Calculated properties

| Crystal | Symmetry | measured | Theory | Volume [Å³/atom] |
|---|---|---|---|---|
| C8H22MnSi2 | P-1, No. 2 | - | r²SCAN+rVV10 | 8.7 |
| InIrSe3 | C2/m, No. 12 | - | r2SCAN | 23.2 |
| Mn2O2(CN2) | C2/m, No. 12 | - | r2SCAN | 10.6 |
| Ca2InSi | Amm2 | - | r2SCAN | 27.5 |
| CsRb2NpBr8 | P2/m | - | r²SCAN+rVV10 | 42.3 |
| BaMgRu2O8 | P-3, No. 147 | - | r2SCAN | 15.5 |
| SrCu2 | P6/mmm | - | r2SCAN | 22.0 |
| MoCo2 | Cmcm | - | r2SCAN | 12.3 |
| LaYPt4 | F-43m, No. 216 | - | r2SCAN | 19.3 |
| CaMg3Ga2 | Immm, No. 71 | - | r2SCAN | 22.5 |
| Ta5Ir4Au | P4/mmm, No. 123 | - | r2SCAN | 16.1 |
| RuV4S8 | P63/mmc | - | r2SCAN | 15.9 |
| RbMgRuBr6 | P312, No. 149 | - | r²SCAN+rVV10 | 32.5 |
| Y2ZnAs | Amm2, No. 38 | - | r2SCAN | 22.8 |
| B2 FeRh | Pm-3m | volume = 13.41 Å³/atom (diffraction) | r2SCAN | 13.4 |
| La5Sc4Ga4 | I4/m | - | r2SCAN | 27.8 |